Simulation summary

Pb5S4Se2Sn (space group P-3m1, No. 164)
functional: DFT-PBEsol
c44: 50.04 GPa
ν_VRH: 0.269
polycrystalline longitudinal sound velocity: 3.611 km s⁻¹
isotropic aggregate V_S: 2.028 km s⁻¹
Debye temperature from elastic constants: 226.3 K

Cl4Ga2HgPb (space group C2/m, No. 12)
functional: DFT-r2SCAN
density: 5.087 g cm⁻³
mean NN distance: 2.888 Å
lattice parameter a: 13.05 Å
b lattice parameter: 4.251 Å
c lattice constant: 8.794 Å
lattice angle β of the conventional cell: 112.8 deg

Mn3S2Te2Zn (space group Pm, No. 6)
functional: MACE-MPA-0 (machine-learned potential)
remark: doubtful
G_H: 15.22 GPa
modulus of elasticity (Hill average): 39.80 GPa
ν_VRH: 0.308
polycrystalline longitudinal sound velocity: 3.567 km s⁻¹
isotropic aggregate V_S: 1.880 km s⁻¹
Debye temperature from elastic constants: 209.9 K

B1 CaO, +4.5% shear, axes [110] and [001]
functional: DFT-PBEsol
remark: without LO-TO splitting
highest optical phonon frequency at Γ: 275 cm-1
experimental value: unstrained CaO (Fm-3m): highest zone-centre phonon = 311 cm⁻¹